Computed values

| Compound | Symmetry | System | Theory | Remark | Result | experiment |
|---|---|---|---|---|---|---|
| Y3ScO6 | Ia-3, No. 206 | - | HSE06 | - | calculated minimum direct energy gap 5.37 eV | - |
| Ba4ZnO2N2 | I4/mmm | (110) surface | DD-RSH-CAM, with the vacuum from r²SCAN+rVV10 | - | IP (DD-RSH-CAM) 3.15 eV; DD-RSH-CAM electron affinity 1.22 eV | - |
| F on a 3-fold site in a 3.2 nm HfO2 film over a 1.22 nm SiO2 interfacial layer with a +0.2 V dipole layer | - | - | PBEsol | - | equivalent SiO₂ thickness 1.94 nm | - |
| Sc4C2PI | R-3m | - | r²SCAN+rVV10 | - | total magnetic moment per atom 0.00 μB/atom | - |
| GaSe, doped with 10^17.23 cm⁻³ Cd, grown at 700 °C with anion share 1 | - | - | HSE06 with PBEsol spin-orbit shift | - | acceptor transition level relative to the VBM 0.256 eV | - |
| Ba2AcNbO6 | R-3, No. 148 | element: O, temperature: 1200, vacancies: 2 | PET-MAD, by classical dynamics | an upper limit | log10 O self-diffusivity (or upper limit) in MD simulations with a universal machine-learned force field at T = 1200 K and 2% O-site vacancy concentration -6.68 cm²/s; log₁₀ σ_O (ionic, 1200 K, 2% of O sites vacant, universal-potential MD, value or upper limit) -1.68 S/cm | - |
| ordered TcAlGe0.5Si0.5 | P4mm, No. 99 | - | r2SCAN | - | theoretical density 7.03 g cm⁻³; E_hull (compound itself excluded from the hull) 32 meV atom⁻¹; cohesive energy per atom 5.24 eV/atom | - |
| Sm3ReO8 | P21/c, No. 14 | - | r2SCAN | - | atomic volume 12.8 A^3/atom | volume 12.89 Å³/atom (diffraction) |
| PrRu3B2 | P6/mmm, No. 191 | - | r2SCAN | - | atomic volume 13.5 A^3/atom | volume 13.38 Å³/atom (diffraction) |
| BiTh2N2(103) | I4/mmm, No. 139 | - | PBE | - | specific surface energy 0.79 J/m^2 | - |
| NbO2Br | Pmn21 | - | HSE06 | - | calculated VBM–CBM gap 3.08 eV | - |
| NH4Ge3O4(BO4) | P-1, No. 2 | - | r2SCAN | - | total magnetic moment per atom 0.00 μB/atom | - |